Formula & Symmetry & System & measured & Theory & Volume per atom [Å³/atom] \\
\hline
YCr4Ge2 & P42/mnm & - & - & GGA-PBE & 15.4 \\
rhombohedral MoWTaN$_3$ & R3 & biaxially strained by +1.5% in the (0001) plane & - & PET-MAD-S 1.6 (machine-learned potential) & 10.6 \\
tetragonal Hg$_2$ZnCdTe$_4$ & P-42m & - & - & Stillinger-Weber (force field) & 32.4 \\
ZrTaSi2 & Pmc21 & - & - & PET-OMat-S (machine-learned potential) & 16.5 \\
cubic AgAu & Pm-3m & - & - & GGA-PBE & 18.1 \\
Ta4WTiC6 & C2/m & - & - & PET-MAD-S 1.6 (machine-learned potential) & 10.8 \\
rhombohedral VTiO$_3$ & R3c & biaxially strained by -2.4% in the (11-20) plane & - & GGA-PBE & 10.1 \\
wurtzite zinc sulfide & - & uniaxial strain ∥ [11-20]: +2.4% & unstrained ZnS (P63mc): volume 19.81 Å³/atom (diffraction) & DFT-LDA & 18.7 \\